Ba2PI [R-3m, No. 166] / r2SCAN+rVV10 / volume: 39.9 Å^3/atom
Bi2S3 (bismuth sulfide) [R-3m, No. 166] / vdW-DF-cx / magnetic moment: 0.00 μ_B/atom
Sc3B2CHF [P3m1, No. 156] / r²SCAN / magnetic moment: 0.00 μ_B/atom
HgGaS2Cl [I-4, No. 82] / G0W0@r2SCAN / quasi-particle gap from single-shot GW: 2.83 eV
K2Pt8P [Amm2, No. 38] / GGA-PBEsol / bulk modulus K: 155 GPa
Sc3Pd4Ge [Im-3m, No. 229] / r²SCAN / bulk modulus K: 123 GPa
rhombohedral lanthanum aluminate / TASK / theoretical band gap: 5.22 eV [observed: band gap = 5.6 eV (single crystal, optical measurement)]
La5YO8(NO3)2 [P-1, No. 2] / r²SCAN / density: 4.88 g cm⁻³ / decomposition energy (negative if stable): 27 meV per atom / E_coh: 5.99 eV atom⁻¹
Fe2GeSi [P4/mmm] / r²SCAN / ΔEf: 0.05 eV atom⁻¹
CaS [P63/mmc] / r²SCAN / volume: 23.1 Å^3/atom [observed: CaS (Fm-3m): volume = 23.03 Å³/atom (diffraction)]
SrB2O3F2 [P31m, No. 157] / r²SCAN / volume: 9.8 Å^3/atom
Ba3SrAl8 [Pmm2] / r²SCAN / bulk modulus K: 40 GPa
AgZn7Ta16O48 [Cm], (100) surface / r²SCAN (remark: may be polar) / surface energy γ: 1.12 J m⁻²
Sc6O5F8 [Cm, No. 8] / r2SCAN+rVV10 / volume: 16.2 Å^3/atom
BaCdO2 [P-4m2] / r2SCAN+U / ΔEf: -2.02 eV atom⁻¹
Ti3W10C13 [P63/mmc, No. 194] / r²SCAN / modulus of elasticity in shear: 269 GPa / tensile modulus: 650 GPa